Computed values

FeOCl (iron oxychloride) in P2/c, no. 13 (keeping the FeOBr lattice) was studied in B1WC (remark: doubtful), where its calculated band gap equals 2.29 eV. Experiment gives unstrained FeOCl (Pmmn) a band gap of 1.9 eV. Within DFT-HSE06, Cu₂Ge in Pnma, no. 62 is found to have a calculated band gap of 0.00 eV. Within HSEsol, Sn₂Se in P6₃/mmc, no. 194 is found to have a calculated band gap of 0.00 eV. Within DFT-HSE06, Ag₈Ta in I4/mmm, no. 139 (under biaxial strain of -1.6% in the (001) plane) is found to have a calculated band gap of 0.00 eV. Within DFT-HSE06, Sr₆N₂BiAs in Fm3̄m, no. 225 (keeping the Sr₆N₂BiSb lattice) is found to have a calculated band gap of 1.13 eV. orthorhombic silicon diselenide (ε_biax = +3% in the (001) plane, all other strains zero) was studied in DFT (LDA) (remark: doubtful: it relaxed to a cell whose proportions differ from the given one's by over 8%), where its calculated band gap equals 1.48 eV. Measurements on unstrained SiSe2 (phase not stated) find a band gap of 2.4 eV. Within DFT (LDA), BiAuNa₂ in Cmcm, no. 63 is found to have a calculated band gap of 0.20 eV. Within DFT-PBEsol, Cu₅VNb₄ in P4/mmm, no. 123 is found to have a calculated band gap of 0.00 eV. ordered InSe₁.₂₅S₀.₇₅ in Cm, no. 8 (Cm-ordered, unlike-pair fraction 52%) was studied in DFT-r2SCAN, where its calculated band gap equals 0.60 eV. Within DFT-r2SCAN, Zn₃Ni₄Fe in P4/mmm, no. 123 is found to have a calculated band gap of 0.00 eV. CaNb2S6 in C2/m (-2% uniaxial strain along [100]) was studied in BLYP, where its calculated band gap equals 0.93 eV. vacancy-ordered double perovskite cesium hexachloroplatinate (+0.8% axial strain in the [110] direction) was studied in DFT-HSE06, where its calculated band gap equals 3.46 eV. In the lab, unstrained Cs2PtCl6 (Fm-3m) shows an optical gap of 2.16 eV (powder). Within DFT-r2SCAN, Dy₂O₂Se in P3̄m1, no. 164 is found to have a calculated band gap of 0.00 eV. Ti₅TaC₄ in P3m1, no. 156 was studied in AM05, where its calculated band gap equals 0.00 eV. C8H4I2O2 in C2/c (on the lattice of C8H4Br2O2) was studied in DD-r²SCANH+SOC, where its calculated band gap equals 5.39 eV. Cd₂BeSeTe₂ in Imm2, no. 44 was studied in DFT (LDA), where its calculated band gap equals 0.71 eV. Within DFT-r2SCAN, Lu₂Sr₃O₅Te in P4/mmm, no. 123 (keeping the Sr₃Sc₂O₅Te lattice) is found to have a calculated band gap of 2.70 eV. Within DFT-HSE06, SnHgS in Cmcm, no. 63 (P = 0.5 GPa) is found to have a calculated band gap of 0.00 eV. PtCrF₆ in P1̄, no. 2 (keeping the CuPtF₆ lattice) was studied in DFT-HSE06, where its calculated band gap equals 2.54 eV. Within DFT-HSE06, ZnBeCu₄Ge₂Se₆Te₂ in Pm, no. 6 (ε_biax = +1.6% in the (001) plane, all other strains zero) is found to have a calculated band gap of 0.43 eV. C₂₈H₁₆N₂ in C2/c, no. 15 (P = 3 GPa) was studied in DD-RSH-CAM, where its calculated band gap equals 2.85 eV. Within DFT-HSE06, NbZrSi₄C₆ in Pmm2, no. 25 is found to have a calculated band gap of 0.00 eV. Within HSE06@PBE, Ta₂Sr₃O₈ in R3̄m, no. 166 (uniaxial [11̄00] strain of +2%, laterally clamped) is found to have a calculated band gap of 5.66 eV. Within DFT-HSE06, Al₅IrNiCo₂Ru in Amm2, no. 38 is found to have a calculated band gap of 0.00 eV. Ba₃Cr₂O₈ (barium chromate(V)) in R3̄m, no. 166 (under biaxial strain of +0.75% in the (101̄0) plane) was studied in MS-PBEl (remark: doubtful: the cell's symmetry or starting geometry may have kept it from a lower structure), where its calculated band gap equals 0.00 eV. Within DD-r²SCANH, Ca₂TeF₂ in P3̄m1, no. 164 (under biaxial strain of -1.5% in the (112̄0) plane) is found to have a calculated band gap of 3.30 eV. Within optB86b-vdW, Ti₃S₄Te₂ in C2/m, no. 12 is found to have a calculated band gap of 0.00 eV. C₇H₉NO₂S in P1, no. 1 (P = 2 GPa) was studied in DD-RSH-CAM, where its calculated band gap equals 6.75 eV. InZn₆SrBa in P3̄m1, no. 164 (P3̄m1-ordered, unlike-pair fraction 100%) was studied in BLYP, where its calculated band gap equals 0.00 eV. CH₂ClI in Pna2₁, no. 33 (under biaxial strain of +0.5% in the (001) plane) was studied in PBE0, where its calculated band gap equals 5.40 eV. IrNdSb in I4₁md, no. 109 (P = 3 GPa) was studied in PBEsol+SOC, where its calculated band gap equals 0.00 eV. Within DFT-HSE06, ZnRhLa in P6̄2m, no. 189 is found to have a calculated band gap of 0.00 eV.